{"compound": "In2AlAs3 (indium aluminum arsenide)", "space_group": "Cmcm", "method": "hybrid DFT (HSE06)", "remark": "doubtful: it includes the strain energy of another functional's geometry", "formation energy [eV/atom]": -0.1}
{"compound": "P3-type VNaS2", "method": "DFT (PBEsol)", "remark": "not the ground state", "formation energy [eV/atom]": -1.0}
{"compound": "Pb3Zn4Te7 (lead zinc telluride)", "space_group": "Cm", "method": "hybrid DFT (HSE06)", "formation energy [eV/atom]": -0.4}
{"compound": "Pb2CdSnSe4 (lead cadmium tin selenide)", "space_group": "P3m1", "method": "DFT (r2SCAN)", "formation energy [eV/atom]": -0.5}
{"compound": "Fe-Co-Pt-Ni compound FeCoPt2Ni4", "space_group": "P-4m2", "method": "DFT (PBEsol)", "formation energy [eV/atom]": -0.1}
{"compound": "Li2USe3", "space_group": "C2/m", "method": "hybrid DFT (HSE06)", "remark": "doubtful: it includes the strain energy of another functional's geometry", "formation energy [eV/atom]": -1.5}
{"compound": "1T-titanium disulphide", "method": "PET-OMat-S (machine-learned potential)", "remark": "doubtful: it includes the strain energy of another functional's geometry", "formation energy [eV/atom]": -1.3, "measured": "formation enthalpy = -407 kJ/mol (powder, thermochemical tables of Kubaschewski et al.)"}
{"compound": "Ca-Mg-Hg-Bi compound Ca2MgHgBi4", "space_group": "I-4m2", "method": "hybrid DFT (HSE06)", "remark": "doubtful: it includes the strain energy of another functional's geometry", "formation energy [eV/atom]": -0.5}